Task: estimate the DFT (PBEsol) result for Al7InN5AsP2 (No. 6) (+2% [010] uniaxial strain).
Answer: energy relative to the unstrained cell 2.477 meV/atom and uniaxial stress, positive in tension 2.996 GPa

Task: estimate the r2SCAN meta-GGA result for Pt5Se6Te4 (No. 156) (at p = 0.5 GPa).
Answer: density of states within about 0.4 eV of the Fermi level 0.306 states/eV per atom

Task: estimate the r²SCAN-L result for WTa2Al (P42/mmc).
Answer: formation energy -0.11 eV per atom

Task: estimate the DFT (PBEsol) result for SnAg2H6 (No. 164).
Answer: formation energy 0.43 eV per atom

Task: estimate the SG4 result for KRb2TeH (No. 123) (uniaxially strained by +3% along [100], zero transverse strain).
Answer: calculated smallest direct gap 2.497 eV

Task: estimate the DFT (PBEsol) result for PbCo2Fe (No. 225).
Answer: formation energy 0.35 eV per atom

Q: What does PET-OMat-S (machine-learned potential) give for Zn3MgO4 (No. 166) (at p = 4 GPa)?
A: The mean lattice thermal conductivity at 300 K is 5.255 W/(m K), the lattice thermal conductivity across the c axis at 300 K is 5.930 W/(m K), the lattice thermal conductivity along the c axis at 300 K is 3.904 W/(m K) and the mean lattice thermal conductivity at 300 K with a single isotope of each element is 5.324 W/(m K).

Task: estimate the HSE12 result for V3Ba2O9 (No. 4).
Answer: calculated band gap 3.67 eV

Task: estimate the rVV10 result for rhombohedral MoS2 (+1% [1-100] uniaxial strain).
Answer: volume 18.5 Å³ per atom
Experiment gives unstrained MoS2 (R3m) a volume of 17.73 Å³/atom (diffraction).

Q: What does r2SCAN meta-GGA give for AgAlSe2 (P3m1) (+1.5% uniaxial strain along [1-100], other dimensions held) (remark: without LO-TO splitting)?
A: The highest zone-center phonon is 356 cm⁻¹.

Task: estimate the r2SCAN meta-GGA result for Au2SrBa4S8 (No. 139).
Answer: volume 27.2 Å³ per atom

Q: What does MS2 give for GaIn3ScN5 (No. 160)?
A: The electron effective mass is 0.09 electron masses.

Q: What does DFT (PBEsol) give for CaAgCsTe2 (No. 119)?
A: The bulk modulus is 19 GPa.

Q: What does DFT (PBEsol) give for Li6AsO5I (No. 216)?
A: The lowest optical phonon at the zone centre (negative if imaginary) is 103.7 cm⁻¹, the mean electronic relative permittivity is 3.337, the long-wavelength refractive index (mean over directions) is 1.827 and the birefringence (extraordinary less ordinary index) is 0.000.

Task: estimate the DFT (PBEsol) result for Ga5IrTi (No. 123).
Answer: elastic constant C33 190.7 GPa, elastic constant C44 45.72 GPa, Poisson's ratio (Hill average) 0.346, longitudinal speed of sound in a polycrystal 4.526 km/s, transverse speed of sound in a polycrystal 2.198 km/s and elastic Debye temperature 291.8 K

Q: What does MS-PBEl give for Sr2MgAlIn2 (Cm) (+2.25% uniaxial strain along [010])?
A: The density of states within about 0.2 eV of the Fermi level is 0.413 states/eV per atom, the energy relative to the unstrained cell is 3.043 meV/atom and the uniaxial stress, positive in tension is 1.270 GPa.

Q: What does r2SCAN meta-GGA give for NbWTa2 (No. 216) (keeping the Ta2WMo lattice)?
A: The mean distance to the nearest neighbour is 2.792 Å and the mean distance from the Nb site to its 8 nearest neighbours is 2.792 Å.

Q: What does PET-MAD-S 1.6+D3(BJ) (machine-learned potential) give for PtCa2Se (No. 123)?
A: The formation energy is -1.45 eV per atom.

Task: estimate the r²SCAN+D3(BJ)-ATM result for 3R-NbSe2 (R3m).
Answer: density of states within about 0.4 eV of the Fermi level 0.716 states/eV per atom

Task: estimate the PET-OMat-S (machine-learned potential) result for SnHf3C (No. 221).
Answer: bulk modulus 136 GPa

Q: What does MVS give for K2LuInO4 (P2/m) (remark: doubtful)?
A: The hole mass (harmonic mean over directions) is 1.838 m_e.

Q: What does r²SCAN+rVV10 give for Y2CoGa3 (Cm)?
A: The density of states within about 0.2 eV of the Fermi level is 0.666 states/eV per atom.

Q: What does HSE06 hybrid DFT give for Ga2Co3Mn (No. 10) (remark: doubtful: it relaxed to a cell whose proportions differ from the given one's by over 8%)?
A: The magnetic moment is 1.50 μB per atom.

Q: What does r²SCAN+SOC give for alpha-VSr2O4 (No. 139) (under biaxial strain of +2% in the (001) plane)?
A: The density of states within about 0.2 eV of the Fermi level is 0.396 states/eV per atom, the largest spin moment on one atom is 0.995 μB and the largest orbital moment on one atom, in size is 0.037 μB.

Task: estimate the DFT (PBEsol) result for CaCu2Sn2 (C2/m) (-1.5% uniaxial strain along [001]).
Answer: volume 20.6 Å³ per atom

Task: estimate the HSE06 hybrid DFT result for L21 AlCo2Ta (-0.75% [110] uniaxial strain) (remark: without LO-TO splitting).
Answer: highest zone-center phonon 325 cm⁻¹

Q: What does DFT-LDA give for wurtzite BP (P63mc) (+0.75% biaxial strain in the (11-20) plane)?
A: The calculated band gap is 0.80 eV.
When unstrained BP (F-43m) is measured, the band gap is 2.0 eV (298 K).

Q: What does DFT-LDA give for NaAgZnSiTe4 (I-4)?
A: The electron effective mass is 0.13 electron masses.

Task: estimate the BLYP result for Cs2AsBr5 (I4mm).
Answer: bulk modulus 6 GPa

Task: estimate the SCAN result for Mo3TiC2Sn2 (No. 156) (keeping the Nb3TiC2Sn2 lattice).
Answer: calculated band gap 0.00 eV

Q: What does LAK give for LiZrPtGa (F-43m) (+1.5% biaxial strain in the (001) plane)?
A: The volume is 16.4 Å³ per atom.

Task: estimate the r²SCAN+rVV10+SOC result for ZnHg2PbTe4 (No. 25) (remark: doubtful: the gap is so narrow that the bands may be inverted).
Answer: hole mass (harmonic mean over directions) 0.621 m_e